DFT results

## Ni$_2$Au$_2$In$_5$Bi (space group P3m1, trigonal)
r2SCAN results
density: 9.970 g/cm³
avg. NN distance r$_{NN}$: 2.716 Å
a-axis lattice constant: 4.431 Å
unit-cell edge length c: 12.68 Å
average Au-site bond length (11 nearest neighbors): 2.993 Å

## Cs$_2$PbCl$_5$Br (space group I4mm, tetragonal)
PET-MAD-S 1.6 (machine-learned potential) results
polycrystalline shear modulus in the Voigt-Reuss-Hill approximation: 7.39 GPa
E$_{VRH}$: 18.35 GPa
C$_{11}$: 21.98 GPa
C$_{12}$: 6.92 GPa
C$_{13}$: 7.84 GPa
C$_{33}$: 17.48 GPa

## HfSn$_3$O$_8$ (space group C222, orthorhombic)
PBEsol results
m$_e$*: 0.32 m₀

## Rb$_2$CuRhF$_6$ (space group Fm$\bar{3}$m, cubic)
PBEsol results
min. optical phonon freq. at Γ (imag. as negative): 92.11 1/cm

## K2NiF4-type dicalcium germanate, +1.5% uniaxial strain along [110]
mBEEF results
E$_{strain}$: 1.524 meV/atom
σ (uniaxial, tension positive): 3.397 GPa

## Nb$_3$B$_4$ (space group Immm, orthorhombic), +1% biaxial strain in the (100) plane
HSE12s results
calculated band-gap energy: 0.00 eV
lab value: unstrained Nb3B4 (Immm): band gap = 0 eV (metallic, no gap)

## FePtNi$_4$ (space group C2/m, monoclinic)
MACE-MPA-0 (machine-learned potential) results
average volume per atom: 12.0 Å3/atom

## LaSeH (space group P$\bar{6}$m2, hexagonal)
PBEsol results
refractive index n (λ = 193 nm): 1.866
Im(ñ) at 193 nm: 2.537
orientationally averaged refractive index in the long-wavelength limit: 2.887
birefringence (n$_e$ − n$_o$): 0.010

## Ag2MnSiSSe3 (space group Cm)
r2SCAN results
magnetization M: 0.62 μB/atom

## Ag$_3$NbO$_4$ (space group I$\bar{4}$2m, tetragonal)
MS1 results
average volume per atom: 16.6 Å3/atom

## TiPdGe (space group P$\bar{6}$m2, hexagonal)
LDA results
remark: doubtful
average Fermi velocity: 2.925 10⁵ m/s

## Zn2InSb2 (space group I4/mmm), -2.4% biaxial strain in the (110) plane
vdW-DF3-opt1 results
electronic density of states near the Fermi level (within about 0.2 eV): 0.367 states/eV per atom
E$_{strain}$: 3.902 meV/atom
average in-plane normal stress (+ tensile, − compressive): -1.079 GPa

## Ba$_2$PrRuO$_6$ (space group P4/mmm, tetragonal), +4.5% uniaxial strain along [100]
HSE06 results
maximum local spin moment: 1.510 Bohr magnetons
lab value: unstrained Ba2PrRuO6 (P21/c): ordered moment = 2.2 μB (powder, for Pr, 7 K, neutron diffraction)

## Sr$_4$TlV$_3$O$_{12}$ (space group I4/mmm, tetragonal)
r2SCAN results
maximum local spin moment: 0.900 Bohr magnetons

## MnIr$_2$ (space group C2/m, monoclinic)
HSE06 results
remark: not the ground state; doubtful
calculated band-gap energy: 0.00 eV

## MnTiCu (space group P4/nmm, tetragonal)
PET-OMat-S (machine-learned potential) results
polycrystalline shear modulus in the Voigt-Reuss-Hill approximation: 42.28 GPa
E$_{VRH}$: 112.4 GPa
C$_{11}$: 146.3 GPa
C$_{12}$: 72.00 GPa
C$_{13}$: 106.0 GPa
C$_{33}$: 128.3 GPa

## Sc$_2$In$_3$B$_2$N$_7$ (space group I4mm, tetragonal)
r2SCAN results
density: 5.807 g/cm³
avg. NN distance r$_{NN}$: 1.863 Å
a-axis lattice constant: 3.237 Å
unit-cell edge length c: 30.23 Å
average B-site bond length (6 nearest neighbors): 2.149 Å

## RhPt$_8$ (space group I4/mmm, tetragonal), +1.5% uniaxial strain along [001]
WC results
electronic density of states near the Fermi level (within about 0.2 eV): 1.895 states/eV per atom

## Co$_3$Sn$_2$AgIn$_2$ (space group R3m, rhombohedral)
r2SCAN results
electronic density of states near the Fermi level (within about 0.2 eV): 0.617 states/eV per atom
spin polarisation in the vicinity of the Fermi level: -35.64 %
maximum local spin moment: 1.347 Bohr magnetons

## CoPd$_2$ (space group Cmcm, orthorhombic)
MACE-MPA-0 (machine-learned potential) results
min. optical phonon freq. at Γ (imag. as negative): 110.1 1/cm

## TaCoIrAl$_5$ (space group Pmm2, orthorhombic)
MACE-MPA-0 (machine-learned potential) results
min. optical phonon freq. at Γ (imag. as negative): 74.67 1/cm

## Mg$_2$ZrSnN$_4$ (space group P2/m, monoclinic)
r2SCAN results
m$_e$*: 0.47 m₀

## Hg$_4$Se$_3$Te (space group R3m, rhombohedral), +1% biaxial strain in the (0001) plane
PBEsol results
E$_{strain}$: 1.496 meV/atom
average in-plane normal stress (+ tensile, − compressive): 0.804 GPa

## NbVPd$_6$ (space group P$\bar{6}$m2, hexagonal)
MACE-MPA-0 (machine-learned potential) results
min. optical phonon freq. at Γ (imag. as negative): 61.90 1/cm